Simulation summary

Pb3Mg2Se5 (R-3m), +1% biaxial strain in the (11-20) plane by HSE06 => lattice constant a 4.167 Å, lattice constant c 52.25 Å, density 6.818 g/cm³, mean distance to the nearest neighbour 2.921 Å, shortest distance from Se to its first shell of neighbours 2.791 Å, longest distance from Se to its first shell of neighbours 3.082 Å
cubic SrTiO₃, biaxially strained by -2.4% in the (111) plane by PBEsol => lattice constant a 3.851 Å, density 5.340 g/cm³, mean distance to the nearest neighbour 2.078 Å, shortest distance from Ti to its first shell of neighbours 1.926 Å, longest distance from Ti to its first shell of neighbours 1.926 Å, strain normal to the (111) plane 1.663 %; vs observed: unstrained SrTiO3 (Pm-3m): a = 3.905 Å, density 5.13 g/cm³ (synthetic)
Co₅CuAl₆ (Cmmm) by PBEsol => lattice constant a 4.041 Å, lattice constant b 12.13 Å, lattice constant c 5.637 Å, density 6.249 g/cm³, mean distance to the nearest neighbour 2.445 Å
C₁₅H₁₀O₂ (P-1), at 4.5 gigapascals by HSE06+D3 => lattice constant a 3.454 Å, lattice constant b 8.928 Å, lattice constant c 14.19 Å, density 1.750 g/cm³, mean distance to the nearest neighbour 1.144 Å, shortest distance from C to its first shell of neighbours 1.075 Å; vs observed: C15H10O2 (P-1): a = 3.89, b = 9.384, c = 14.852 Å (single crystal, 296 K, single-crystal X-ray diffraction, on the paper's own axes)